Calculated properties

With r²SCAN, we obtain for KLiGeF6 in P312 a formation energy from the elements of -2.98 eV/atom.
Calculations on Mg5Ni3Sb in P2 (NM calculation) with r²SCAN yield a formation energy from the elements of -0.19 eV/atom.
Calculations on TlHg4F5 in Cm with PBE yield a formation energy from the elements of -1.27 eV/atom.
With r²SCAN, we obtain for NaFe2CuAs2 in P4/nmm a formation energy from the elements of -0.19 eV/atom.
With r²SCAN, we obtain for ReGa4 in P4/mmm a formation energy from the elements of 0.18 eV/atom.
With r²SCAN, we obtain for LiVO2 in Cm a formation energy from the elements of -2.48 eV/atom.
Calculations on Na2BiF6 in P42/mnm with r²SCAN yield a formation energy from the elements of -2.58 eV/atom.
With PBE, we obtain for phase II KNO3 a formation energy from the elements of -1.00 eV/atom. When it is measured, the formation enthalpy is -494.5 kJ/mol (298.15 K, National Bureau of Standards evaluation of thermochemical measurements).
Calculations on Sc2FeIr3 in P-3m1 with PBE yield a formation energy from the elements of -0.61 eV/atom.
With r²SCAN, we obtain for Ru2Se3Br in R-3 a formation energy from the elements of -0.36 eV/atom.
Calculations on KCaBiI6 in P312 with vdW-DF-cx yield a formation energy from the elements of -1.04 eV/atom.
With r²SCAN, we obtain for Na2AgF4 in Cmce a formation energy from the elements of -2.13 eV/atom.